Calculations on In2Al3As3P2 (R3m) with DFT (PBEsol) yield a min. optical phonon freq. at Γ (imag. as negative) of 40.59 1/cm.
With DFT (LDA), we obtain for tetragonal HgCs₂SiSe₄ (I4̄) a cell volume per atom of 31.2 Å^3/atom.
With DFT (r2SCAN), we obtain for orthorhombic Ti₂Nb₂CN₂ (Imm2) (in the Nb₂Mo₂CN₂ lattice) an e-ph coupling constant of 0.638 and a mean free path of electrons at room temperature of 3.170 nm.
Calculations on tetragonal MnCuAs (P4/nmm) (-2% (001) biaxial strain) with DFT (PBEsol) (remark: not the ground state) yield a min. optical phonon freq. at Γ (imag. as negative) of 72.76 1/cm.
With hybrid DFT (HSE06), we obtain for hexagonal Ni₂GeSb (P6̄m2) an average Fermi velocity of 10.45 10⁵ m/s, a G_VRH of 56.69 GPa, a Young's modulus (Voigt–Reuss–Hill average) of 149.6 GPa, a single-crystal elastic constant C11 of 201.7 GPa, a single-crystal elastic constant C12 of 115.5 GPa and a single-crystal elastic constant C13 of 109.2 GPa.
Calculations on hexagonal Al₂PbO₄ (P6₃22) with DFT (PBEsol) yield a directionally averaged hole effective mass (harmonic mean) of 3.369 mₑ.
With DFT (r2SCAN), we obtain for monoclinic Ni₂Mo₃ (C2/m) a cell volume per atom of 13.5 Å^3/atom.
With SevenNet-l3i5 (machine-learned potential), we obtain for BeZn3Se4 (Pm) (+0.8% biaxial strain in the (010) plane) a cell volume per atom of 22.3 Å^3/atom.
With PBEsol+U, we obtain for NaCu2PSe3S (Cm) a directionally averaged hole effective mass (harmonic mean) of 0.728 mₑ.
With DFT (r2SCAN), we obtain for monoclinic Rb₂Cs₂HFBr₂ (P2/m) (remark: doubtful: the cell and its end members may not have kept one structure) a formation energy referenced to the P2/m phases of Rb₄HFBr₂ and Cs₄HFBr₂ of 15.29 meV per atom.
With hybrid DFT (HSE06), we obtain for monoclinic PtCaBaO₃ (C2/m) a computed bandgap energy of 2.17 eV.
With TPSSh, we obtain for CuAu-type InCuS₂ (+2% (100) biaxial strain) a cell volume per atom of 22.1 Å^3/atom. Experiment gives unstrained InCuS2 (I-42d) a volume of 21.04 Å³/atom (diffraction).
Calculations on cubic FeSc (Pm3̄m) with hybrid DFT (HSE06) yield a DOS within ~0.2 eV of EF of 0.986 states/eV per atom, a spin polarization near the Fermi level of -49.89 % and a largest single-site spin moment (m_max) of 3.040 μB.
Calculations on hexagonal ZnHf₅ (P6̄2m) with DFT (r2SCAN) yield a DOS within ~0.2 eV of EF of 0.661 states/eV per atom.
Calculations on orthorhombic PbMgGeO₄ (Pmc2₁) with hybrid DFT (HSE06) yield a formation energy from the elements of -1.24 eV atom⁻¹.
Calculations on tetragonal Fe₂LaSiP (I4mm) with PBEsol+DMFT yield a maximum PM-phase persistent d-shell moment of 0.172 μB, a largest instantaneous d-shell magnetic moment of 1.689 μB and a QP mass enhancement of 1.251.
Calculations on tetragonal AlLi₂BSe₄ (I4̄) with AM05 yield an electron effective mass of 0.42 mₑ.
With DFT (r2SCAN), we obtain for trigonal Sc₃Cu₃SeS₅ (P31m) (in the Cu₃Al₃SeS₅ lattice) (remark: without LO-TO splitting) a top zone-centre optical mode of 453 1/cm.
Calculations on tetragonal ordered KMgSb₀.₅P₀.₅ (P4mm) (1:1 superlattice) with r2SCAN+rVV10 yield a formation energy from the elements of -0.74 eV atom⁻¹.
With SCAN, we obtain for tetragonal Zn₂RuCa (P4/mmm) a computed bandgap energy of 0.00 eV.
Calculations on tetragonal Mn₂LaSi₂ (I4/mmm) with DFT (LDA) (remark: doubtful: it includes the strain energy of another functional's geometry) yield a formation energy from the elements of -0.51 eV atom⁻¹.
With PET-OMat-S (machine-learned potential), we obtain for Ti4PtLi (P4/mmm) (-2.4% biaxial strain in the (110) plane) (remark: without LO-TO splitting) a top zone-centre optical mode of 400 1/cm.
Calculations on MgScPtZn (F-43m) with hybrid DFT (HSE06) yield a cell volume per atom of 17.1 Å^3/atom.
With r2SCAN+D3(BJ), we obtain for rhombohedral Sb₂Se₂Te (R3̄m) (uniaxially strained by -1% along [0001]) a cell volume per atom of 28.6 Å^3/atom. When unstrained Sb2Se2Te (R3m) is measured, the volume is 28.79 Å³/atom (diffraction).
Calculations on RbPtO6I (P312) (+0.8% biaxial strain in the (11-20) plane) with DFT (r2SCAN) yield a (112̄0) out-of-plane strain of -0.518 %.
Calculations on trigonal HgSb₂ (P3̄m1) with DFT (PBEsol) yield a cell volume per atom of 27.6 Å^3/atom.
Calculations on Li2InGaS4 (I-4) with DFT (r2SCAN) yield a min. optical phonon freq. at Γ (imag. as negative) of 102.2 1/cm.
With DFT (r2SCAN), we obtain for Sc3GaAlN5 (R3m) (+3% uniaxial strain along [0001]) an average transverse strain of -0.687 %.
Calculations on tetragonal TlKH₂F₄ (I422) with PET-MAD-S 1.6 (machine-learned potential) (remark: without LO-TO splitting) yield a top zone-centre optical mode of 1471 1/cm.
Calculations on rhombohedral YAlO₃ (R3̄) with DFT (PBEsol) yield a cell volume per atom of 11.2 Å^3/atom. Measurements on YAlO3 (P63/mmc) find a volume of 12.34 Å³/atom (diffraction).
With HISS, we obtain for SrNiSn2Ge (I4mm) a cell volume per atom of 22.1 Å^3/atom.
With DFT (LDA), we obtain for tetragonal PdNiPt₈ (P4/m) a computed bandgap energy of 0.00 eV.